Simulation summary

compound, symmetry, case, functional, remark, result, experiment
double perovskite Ba2LaIrO6, R-3, -, r2SCAN meta-GGA, -, formation energy from the elements -2.53 eV atom⁻¹, -
Mg3ZnO4, C2/m, -, r2SCANh, -, computed minimum vertical gap between the valence and conduction bands 5.55 eV; ρ 4.51 g/cm³, -
Mg2AlSi2N5, P21, -, HSE06 hybrid DFT, -, computed band gap 5.53 eV, -
NaRaSF, P4/nmm, -, HSE06 hybrid DFT, -, computed band gap 3.96 eV, -
CuMg2BSe4, Pc, -, r2SCAN+rVV10, -, formation energy from the elements -0.77 eV atom⁻¹, -
K2LiScSb2, C222, -, HSE06 hybrid DFT, -, computed band gap 1.64 eV, -
KHfF5, Pnma, -, r2SCAN meta-GGA, -, mean atomic volume 17.3 Å³/atom, -
TmTa3O6, R32, -, r2SCAN meta-GGA, -, mean atomic volume 12.5 Å³/atom, -
Hf3Zr2BSb3, P63/mcm, compare: elements, RPBE, -, GGA-RPBE atomic volume 20.28 Å³/atom; RPBE formation energy -0.652 eV atom⁻¹, -
FeGaO3 (gallium ferrite), P63/mmc, -, r2SCAN+U, -, ρ 5.48 g/cm³; formation energy with respect to competing phases 124 meV/atom, "FeGaO3 (phase not stated): density 5.53 g/cm³ (Ga(2-x)Fe(x)O3 with x about 1, orthorhombic)"
La3Pt2Ge5, Cmcm, -, r2SCAN meta-GGA, the magnetic order is undecided, magnetic moment 0.00 μB per atom, -
ScIr2In, Fm-3m, -, r2SCAN meta-GGA, -, ρ 13.68 g/cm³; formation energy with respect to competing phases -28 meV/atom; cohesion energy 5.90 eV atom⁻¹; density of states at the Fermi level 0.11 per eV per atom, -
MnO2 (manganese dioxide), P2/m, -, r2SCAN+U, -, energetic preference for ferromagnetism over the lowest-lying alternative ordering -13 meV per magnetic atom, -
NaHF2, I4/mcm, -, HSE06 hybrid DFT, -, computed band gap 9.46 eV, -
CuCd2ScTe4, R-3m, -, r2SCAN meta-GGA, -, magnetic moment 0.00 μB per atom, -
Rb2OsO2Br4, I4/mmm, -, GW (G0W0 from HSE06), -, computed band gap 4.27 eV, -
Cu2GeSe3 (copper germanium selenide), Pm, -, DFT (PBE), -, formation energy from the elements -0.18 eV atom⁻¹, "Cu2GeSe3 (Cc): formation enthalpy -173.9 kJ/mol, or -0.3004 eV/atom (powder, 298 K, EMF with a solid Cu+ electrolyte)"
InAlTe2, I4/mcm, -, r2SCAN+rVV10, -, ρ 5.44 g/cm³; formation energy with respect to competing phases -9 meV/atom; cohesion energy 3.30 eV atom⁻¹, -
ScOs3B4, Cmcm, -, DFT (PBE), -, mean atomic volume 10.8 Å³/atom, volume 10.68 Å³/atom (diffraction)
YCuTeSe, Pnma, -, r2SCAN meta-GGA, -, formation energy from the elements -1.25 eV atom⁻¹, -
TlIn2F7, Cmmm, -, HSE06 hybrid DFT, -, formation energy from the elements -2.50 eV atom⁻¹, -
Ba5GeO3, Cmcm, -, r2SCAN meta-GGA, -, mean atomic volume 26.6 Å³/atom, -
germanium-II, -, -, DFT (PBE), -, magnetic moment 0.00 μB per atom, -
PrMnO3, Pnma, -, r2SCAN+U, -, mean atomic volume 12.1 Å³/atom, volume 12.01 Å³/atom (diffraction)